DFT results

Crystal  Symmetry  Case  expt.  Functional  Remark  Result
GeLa₂Zn₃  Pmm2, no. 25  Cd(Zn) (next to 2 Ge and 1 Zn), 1 in every 12 substituted  -  DFT-r2SCAN  -  a 4.232 Å; b lattice parameter 4.367 Å; cell length c 7.716 Å; ⟨d⟩ from the doped site to its 3 NNs 2.664 Å; relative change in volume per atom 1.359 %
molybdenum mononitride  P3m1, no. 156  vanadium substitutional on Mo, 1 in every 18 substituted  -  DFT-r2SCAN  -  mean density of states in a window of roughly ±0.4 eV centred on E_F 0.539 states/eV per atom
KInO2  R-3m  neutral Li interstitial, 28-atom cell, from the pure elements  -  SevenNet-l3i5 (machine-learned potential)  -  E_form 0.7 eV
AgCl₆Cs₂Pb  I4/m, no. 87  -  -  MS-PBEl  -  mean density of states in a window of roughly ±0.4 eV centred on E_F 0.168 states/eV per atom
Ca₂IrPdZn(100) surface  Imm2, no. 44  4.2-Å-thick slab  -  DFT-PBEsol  -  mean density of states in a window of roughly ±0.2 eV centred on E_F 0.569 states/eV per atom
Ba₂IrO₆  P6₃mc, no. 186  -  -  DFT-r2SCAN  -  mean density of states in a window of roughly ±0.4 eV centred on E_F 0.619 states/eV per atom
IrRhSr₆  Amm2, no. 38  Va(Sr)× (site 3 of 4), 24-atom cell, μ_i = μ_i(pure element)  -  rev-vdW-DF2  doubtful: it includes the strain energy of another functional's geometry  E_form 1.5 eV
Ga₂PdRu(110) surface  P4/mmm, no. 123  8.6-Å-thick slab  -  DFT (LDA)  doubtful: it includes the strain energy of another functional's geometry  surface formation energy 1.7 J m⁻²
K2NaLiTe2  P-4m2  neutral Na-on-Li antisite, 48-atom cell, from the pure elements  -  DFT-r2SCAN  -  E_form 0.1 eV
Cu₂Nb(101) surface  I4/mmm, no. 139  10.5-Å-thick slab  -  DFT-r2SCAN  -  mean density of states in a window of roughly ±0.2 eV centred on E_F 0.620 states/eV per atom
Ni₂Si₂Zr  I4/mmm, no. 139  Zn(Si), 1 in every 10 substituted  -  r²SCAN+rVV10+SOC  -  mean density of states in a window of roughly ±0.4 eV centred on E_F 0.614 states/eV per atom
Pd4P  I41/a  (110) surface, 5.4 Å film  -  MACE-MPA-0 (machine-learned potential)  -  surface formation energy 1.2 J m⁻²
Ga₆Y(101) surface  P4/nbm, no. 125  11.6-Å-thick slab  -  DFT-PBEsol  -  E_vac − E_F 4.1 eV
wolframite-type magnesium molybdate(010) surface  -  17.1-Å-thick slab  bulk MgMoO4 (C2/m): band gap 4.97 eV (single crystal, optical absorption edge)  DFT-HSE06  -  calculated lowest direct band-gap energy E_dir 4.192 eV
L11 CuPt  -  Ag(Pt), 1 in every 16 substituted  -  DFT-PBEsol  -  mean density of states in a window of roughly ±0.4 eV centred on E_F 0.499 states/eV per atom
3R-indium monoselenide  -  C(In) (site 2 of 2), 1 in every 14 substituted  undoped InSe (rhombohedral, R3m): band gap 1.32 eV (indirect)  r²SCAN+rVV10  -  calculated widest DOS gap near the Fermi level E_F 0.462 eV; calculated ε(lowest unoccupied) − ε(highest occupied) 0.000 eV
Ga2Al5Sb7  R3m  neutral Al vacancy (site 4 of 5), 42-atom cell  -  DFT-r2SCAN  -  calculated ε(lowest unoccupied) − ε(highest occupied) 0.000 eV
AuBa₆PdPt₂  R3, no. 146  Cu(Pt) (site 1 of 2), 1 in every 6 substituted  -  WC  doubtful: it includes the strain energy of another functional's geometry  substitution energy 1.9 eV
O₃SrV  P2₁/m, no. 11  -  -  PBEsol+U  -  magnetic moment per atom 0.2 μB per atom
Al₆MoTi₄W  Cm, no. 8  -  -  MS-PBEl  -  mean density of states in a window of roughly ±0.4 eV centred on E_F 0.707 states/eV per atom
Ir3Si2  P-3m1  (11-20) surface, 4.0 Å film  -  DFT (LDA)  doubtful: it includes the strain energy of another functional's geometry  surface formation energy 2.9 J m⁻²
Sr3ZnIn  Cmcm  (001) surface, 5.6 Å film  -  DFT-r2SCAN  -  mean density of states in a window of roughly ±0.2 eV centred on E_F 0.675 states/eV per atom
Fe₈Nb₃Y  P3m1, no. 156  Va(Nb)× (next to 12 Fe, 1 Nb and 3 Y), 36-atom supercell  -  DFT-r2SCAN  -  average nearest-neighbor outward relaxation at the defect site 0.006 Å; maximum change in position of a host atom 0.462 Å
C₃Mo₈P  P422, no. 89  -  -  r²SCAN+rVV10  -  V/N 12 Å3/atom
ScZr₈  -  thin (001)-oriented layer, thickness ≈ 9 Å, Hf substituted for the outermost Sc  -  DFT-HSE06  -  calculated band gap E_g 0.0 eV
Ge₄Ni₇  P6̄m2, no. 187  Ni(Ge)× (10-fold site), 33-atom supercell  -  DFT-r2SCAN  -  average nearest-neighbor outward relaxation at the defect site -0.077 Å; maximum change in position of a host atom 1.150 Å
CoInS₃Ti  P2₁/m, no. 11  Zr(Ti), 1 in every 6 substituted  -  PBEsol+DMFT  -  max. long-lived d moment (PM state) 0.787 μB; largest unscreened (instantaneous) d-shell local moment 1.570 μB
Zn2TiO4  P4322  -  formation enthalpy -2.4427 eV/atom (tetragonal, 298 K)  DFT-PBEsol  -  formation enthalpy -2.2 eV/atom
L12 Ir₃Ti  Pm3̄m, no. 221  Y(Ti), 1 in every 8 substituted  -  MS-B86bl  -  substitution energy 2.1 eV
MgRh2  -  (10-10) film, about 13 Å thick, with Cd for the outermost Mg  -  DFT-HSE06  -  mean density of states in a window of roughly ±0.2 eV centred on E_F 0.492 states/eV per atom
GaHRbSb  P3m1, no. 156  -  -  PET-OMAD-S (machine-learned potential)  without LO-TO splitting  highest-frequency Γ mode without LO–TO splitting 1548 cm-1
RuWO5  Pmma  (110) surface, 4.0 Å film  -  DFT-HSE06  -  mean density of states in a window of roughly ±0.2 eV centred on E_F 0.150 states/eV per atom